DFT results

1. GeSi2N4 [Cc], O substituting for N (site 4 of 4), 1 in 16: GGA-PBEsol energy of substitution 0.58 eV
2. Si-XII(112̄0) slab, 16.4 Å film, hydrogen-capped: r²SCAN electron affinity χ 4.00 eV
3. ordered Rb₀.₅Na₀.₅H [P4/mmm, no. 123]: GGA-PBE (remark: doubtful: the cell and its end members may not have kept one structure) mixing energy relative to NaH and RbH in the Fm3̄m structure 101.7 meV/atom
4. α-PbO2-type TiO₂(001) slab, 7.3 Å film: GGA-PBEsol electron affinity χ 4.48 eV [observed: TiO2 (phase not stated): electron affinity = 4.1 eV (from conduction band minimum versus vacuum)]
5. PtSeTe, neutral Se-on-Pt antisite (site 3 of 3) in a sheet, 36-atom cell: GGA-PBE electronic density of states near the Fermi level (within about 0.4 eV) 0.254 states/eV per atom
6. ordered Si₀.₁₂₅Ge₀.₈₇₅ [P4̄3m, no. 215]: PET-OMat-S (machine-learned potential) formation enthalpy 0.01 eV per atom
7. monoclinic Ga2S3 [Cc], (010) surface, 6.6 Å film: PBE+D3(BJ) (remark: doubtful: it includes the strain energy of another functional's geometry) specific surface energy 0.55 J m-2
8. orthorhombic TiNiSi [Pnma], (001) surface, 10.4 Å film: GGA-PBEsol electron work function 4.01 eV
9. beta-NaS: HSEsol calculated largest eigenvalue gap in the neighborhood of the Fermi level 2.314 eV, calculated highest occupied to lowest unoccupied eigenvalue gap 2.314 eV
10. BeAu(001) slab [P2₁3, no. 198], 7.0 Å film: PBEsol+D3(BJ) electronic density of states near the Fermi level (within about 0.2 eV) 0.257 states/eV per atom
11. ordered PbS₀.₅Se₀.₅ [R3̄m, no. 166], phosphorus-on-sulfur substitution (PS), 25% P: HSE06 (remark: doubtful) total magnetic moment per cell 0.000 Bohr magnetons, largest on-site spin moment 0.000 Bohr magnetons
12. Ga₄Al₃ScO₁₂ [R3, no. 146]: GGA-PBEsol harmonic average of the effective mass of holes over crystal directions 1.937 m_0, mixing energy relative to AlGaO₃ and ScGaO₃ in the R3̄ structure 20.64 meV/atom
13. AlGa₅N₃P₃ [P3m1, no. 156], carbon-on-nitrogen substitution (CN) (next to 3 Al and 1 Ga), 1 in 9: GGA-PBEsol (remark: doubtful) energy of substitution 2.11 eV
14. L12 FePd₃(111) slab [Pm3̄m, no. 221], 8.8 Å film: GGA-PBE electronic density of states near the Fermi level (within about 0.2 eV) 0.816 states/eV per atom, spin polarization near the Fermi level -47.69 %, largest on-site spin moment 3.312 Bohr magnetons
15. Hf3Sb2S3 [P-62m], (10-10) surface, 6.2 Å film: r²SCAN electron affinity χ 3.48 eV
16. Pt₃S₂Se₄ [P3̄m1, no. 164], rhodium-on-platinum substitution (RhPt) (next to 6 Se), 1 in 12: PET-MAD-S 1.6 (machine-learned potential) (remark: doubtful: it includes the strain energy of another functional's geometry) energy of substitution -0.26 eV
17. Al4TeSeS2 [P3m1]: PBE+D3(BJ) calculated largest eigenvalue gap in the neighborhood of the Fermi level 0.408 eV, calculated highest occupied to lowest unoccupied eigenvalue gap 0.408 eV
18. Al₉SrBa₄ [R3m, no. 160]: PBE+D3 electronic density of states near the Fermi level (within about 0.4 eV) 0.492 states/eV per atom
19. Ni₂MgO₄ [I4₁/a, no. 88], manganese-on-nickel substitution (MnNi), 12.5% Mn: GGA-PBEsol electronic density of states near the Fermi level (within about 0.4 eV) 0.389 states/eV per atom, spin polarization near the Fermi level 72.63 %, total magnetic moment per cell 11 Bohr magnetons, largest on-site spin moment 2.725 Bohr magnetons
20. NbGaS₂Se₂ [Pm, no. 6], 2D form, 1 layer: LDA electron work function 5.77 eV
21. ordered Si₀.₅Ge₀.₂₅Sn₀.₂₅(112̄0) slab [R3m, no. 160], 6.1 Å film, hydrogen-capped: GGA-PBEsol IP 4.70 eV
22. B₁₂AsP [R3m, no. 160], neutral boron-on-phosphorus antisite defect (BP), 56-atom cell, from the pure elements: GGA-PBEsol formation enthalpy 4.34 eV
23. Ga₂BaLi₂(100) slab [I4/mmm, no. 139], 9.9 Å film: GGA-PBEsol electron work function 2.81 eV
24. 3R-GaSe, 2D form, 2 layers: HSE06@PBE calculated energy gap 2.23 eV [observed: GaSe (R3m): band gap = 2.3 eV (film, doped, 3 layers, 77 K, Scanning tunnelling spectroscopy)]
25. Co₂EuAs₂(101) slab [I4/mmm, no. 139], 7.4 Å film: GGA-PBEsol total magnetic moment per atom 1.36 Bohr magnetons per atom
26. Sr2HfTiO6 [I4/m]: SevenNet-l3i5 (machine-learned potential) volume 13.1 Å³/atom
27. hexagonal BiNa₃(0001) slab [P6₃/mmc, no. 194], 4.8 Å film: GGA-PBEsol specific surface energy 0.28 J m-2
28. Hf₃CN₂ [P2₁/m, no. 11], neutral carbon interstitial (Cᵢ), 24-atom cell, from the pure elements: LAK (remark: doubtful: it includes the strain energy of another functional's geometry) formation enthalpy 4.55 eV
29. Ti2Pt2GeSi [R3m], neutral Ge-on-Ti antisite (site 1 of 2), 24-atom cell, from the pure elements: r²SCAN formation enthalpy 2.65 eV
30. RuWO₄ [P4̄2₁m, no. 113], neutral missing tungsten atom (VW), 24-atom cell, from the pure elements: vdW-DF2 (remark: doubtful: it includes the strain energy of another functional's geometry) formation enthalpy 4.79 eV
31. TiSi4C5 [R3m], neutral Si-on-Ti antisite, 40-atom cell: GGA-PBE calculated largest eigenvalue gap in the neighborhood of the Fermi level 1.381 eV, calculated highest occupied to lowest unoccupied eigenvalue gap 1.381 eV
32. NiFe₃O₄ [Pm3̄m, no. 221]: revTPSS (remark: doubtful: it includes the strain energy of another functional's geometry) mixing energy relative to FeO and NiO in the Fm3̄m structure 9.527 meV/atom